| Crystal | Symmetry | Case | Method | Remark | Highest Γ-point phonon frequency [1/cm] | experiment |
|---|---|---|---|---|---|---|
| cubic perovskite cesium strontium bromide | - | - | PBEsol | without LO-TO splitting | 176 | - |
| Li3Pb | Fm-3m, No. 225 | - | PBEsol | without LO-TO splitting | 345 | - |
| cubic strontium chloride | - | - | PBEsol | without LO-TO splitting | 180 | - |
| SrSc2HfO6 | R32, No. 155 | - | PBEsol | without LO-TO splitting | 726 | - |
| TaNbS5 | I4mm, No. 107 | - | MACE-MPA-0 (machine-learned potential) | without LO-TO splitting | 473 | - |
| ordered In0.5Ga0.25Al0.25As | P-4m2, No. 115 | with the lattice vectors of In2GaAlSb4 | r2SCAN | without LO-TO splitting | 285 | - |
| ordered Si0.5Ge0.5 | R-3m, No. 166 | (10-10) biaxial strain, ε = +2% | PBE | without LO-TO splitting | 460 | Si0.5Ge0.5 (diamond-type random alloy, Fd-3m): highest zone-centre phonon 490 cm⁻¹ (film, 300 K, Raman scattering) |
| ordered Mg0.5Hg0.5Se0.5Te0.5 | R3m, No. 160 | -3% strain applied along the [1-100] axis | PBEsol | without LO-TO splitting | 255 | - |
| ordered Rb0.5K0.5Cl | P4/mmm, No. 123 | -2.4% strain applied along the [001] axis | PBE | without LO-TO splitting | 176 | - |
| Al3B5N8 | Amm2, No. 38 | - | MACE-MPA-0+D3(BJ) (machine-learned potential) | without LO-TO splitting | 1230 | - |
| ordered SbOBr0.5I0.5 | P4mm, No. 99 | - | PBE+D3(BJ) | without LO-TO splitting | 450 | - |
| WC-type chromium monocarbide | - | (0001) biaxial strain, ε = -2% | PBE | without LO-TO splitting | 622 | - |
| ordered Ba0.5Ca0.5HfO3 | Amm2, No. 38 | - | r2SCAN | without LO-TO splitting | 796 | - |
| ordered PbSe0.5Te0.5 | P-4m2, No. 115 | - | rev-vdW-DF2 | without LO-TO splitting | 116 | - |
| TiSn3Se8 | R-3m | - | SevenNet-0 (machine-learned potential) | without LO-TO splitting | 200 | - |
| WMo | Cmmm | +1% biaxial strain in the (100) plane | PET-OMat-S (machine-learned potential) | without LO-TO splitting | 229 | - |
| MgAlPO5 | P2_1/c, No. 14 | sheared by +1.12% between the [010] and [001] axes | PBEsol | without LO-TO splitting | 1155 | - |
| ScBN2 | P4/mmm | at 6 GPa | PBE | without LO-TO splitting | 732 | - |
| YGe2SbTe5 | P3m1, No. 156 | - | rVV10 | without LO-TO splitting | 179 | - |
| B1 lanthanum arsenide | - | under an applied pressure of 2 GPa | r2SCAN | without LO-TO splitting | 129 | - |
| Sb8Te3Se9 | Pm | - | PET-OMat-S+D3(BJ) (machine-learned potential) | without LO-TO splitting | 207 | - |
| Sc2SeTe2 | R-3m | - | LDA | without LO-TO splitting | 250 | - |
| TaPtGe | P4/nmm, No. 129 | - | MACE-MPA-0 (machine-learned potential) | without LO-TO splitting | 215 | - |
| rock-salt TiN | Fm-3m | +3% uniaxial strain along [001], other dimensions held | PET-OMat-S (machine-learned potential) | without LO-TO splitting | 482 | - |
| Ga2AlAs3 | Imm2, No. 44 | (001) biaxial strain, ε = -0.8% | CHGNet 0.3.0 (machine-learned potential) | without LO-TO splitting | 202 | - |
| LiAsF4 | C2/m, No. 12 | - | r2SCAN+D3(BJ) | without LO-TO splitting | 466 | - |
| In3AsSb2 | Imm2, No. 44 | - | r2SCAN | without LO-TO splitting | 209 | - |
| InGaAlSb3 | P3m1, No. 156 | - | PBE | without LO-TO splitting | 302 | - |
| Ag2PbAsI | P3m1, No. 156 | (0001) biaxial strain, ε = -1.5% | MACE-MPA-0 (machine-learned potential) | without LO-TO splitting | 169 | - |
| B4 magnesium oxide | - | +2.4% strain applied along the [0001] axis | r2SCAN | without LO-TO splitting | 541 | unstrained MgO (rocksalt, Fm-3m): highest zone-centre phonon 396.5 cm⁻¹ (single crystal, 295 K, infrared reflectance) |
| ordered In0.5Al0.5N | P3m1, No. 156 | (0001) biaxial strain, ε = +1% | PBEsol | without LO-TO splitting | 697 | - |
| Ca2Pb3Ge3 | P-4m2, No. 115 | - | PET-MAD-S 1.6 (machine-learned potential) | without LO-TO splitting | 185 | - |